Calculated properties

- Cd2OS (I-42d): GW (G0W0@r²SCAN) calculated minimum direct band gap 1.48 eV
- B1 Cl14 Zr6 (No. 64): r2SCAN calculated minimum direct band gap 0.23 eV
- Bi1 In1 Pd2 Zr2 (No. 122): GW (G0W0@r²SCAN) calculated minimum direct band gap 0.52 eV, calculated energy gap including spin-orbit interaction 0.50 eV, calculated minimum direct band gap with spin-orbit coupling 0.50 eV
- Al1 Li2 Ni1 O4 (No. 10): HSE06 calculated minimum direct band gap 2.45 eV
- Ba1 Cu1 Sc1 Te3 (No. 63): GW (G0W0@r²SCAN) calculated minimum direct band gap 1.50 eV, calculated energy gap including spin-orbit interaction 0.96 eV, calculated minimum direct band gap with spin-orbit coupling 1.32 eV
- Cu1 Rb1 S3 Zr1 (No. 63), r2SCAN-optimized structure: G0W0@r²SCAN calculated minimum direct band gap 1.72 eV; vs measured: band gap = 1.44 eV (diffuse reflectance)
- Ba2 F1 O3 Ti1 (No. 129): HSE06 calculated minimum direct band gap 1.70 eV